Calculated properties

formula, symmetry, case, functional, result, observed
AlSiS3, P-31m, -, r2SCAN+rVV10, net magnetic moment 0.00 μB/atom, -
TiSnO4, Cmmm, -, r²SCAN, density 5.67 g/cm³; energy above competing phases 33 meV/atom; cohesive energy 5.78 eV/atom, -
AlSiTe3, P-31m, -, HSE, calculated band gap 1.72 eV, -
ScAlO3 (scandium aluminate), P6_3/mmc, -, DD-r2SCANH, calculated band gap 7.26 eV, -
WB2O6, Cm, "gap: HSE06, wavelength: 589, thickness: 500", "r2SCAN with independent particles and HSE06's gap, at 589 nm", "refractive index at 589 nm, if that lies below the direct gap 1.80; birefringence at 589 nm, if that lies below the direct gap 0.136", -
IrMgSb, F-43m, -, linear response in r2SCAN, electron-phonon coupling λ 0.58, -
MgLa5, Cmmm, -, GGA-PBEsol, net magnetic moment 0.00 μB/atom, -
CdBaTe2, Cmc2_1, -, vdW-DF-cx, density 5.88 g/cm³; energy above competing phases 33 meV/atom, -
Ir2BaB2, I4/mmm, -, GGA-PBEsol, phonon-limited resistivity at 300 K 24.6 μΩ cm, -
Zn15Cu8Te6, P-4m2, -, r²SCAN, volume 19.1 Å³/atom, -
CdAlSbTe, R3m, -, r²SCAN, "electronic permittivity 9.03; lowest optical vibration at Γ 39 cm⁻¹; highest vibration at Γ, with the longitudinal shift 318 cm⁻¹", -
Y2Tl3O2, I4/mmm, -, r2SCAN+rVV10, formation energy -1.99 eV/atom, -
YLi2F5, Pmmn, -, LDA, density 3.65 g/cm³, -
NiCaGe2, Cmcm, -, r²SCAN, density 5.56 g/cm³; energy above competing phases -11 meV/atom; cohesive energy 4.19 eV/atom; states at Fermi level 0.42 per eV per atom, -
ZnV2O6 (zinc metavanadate), P-1, -, HSE, calculated band gap 3.67 eV, "ZnV2O6 (C2/m): band gap = 2.09 eV (powder, diffuse reflectance)"
Li2TiF6, P42/mnm, -, HSE, calculated least direct gap 6.79 eV, -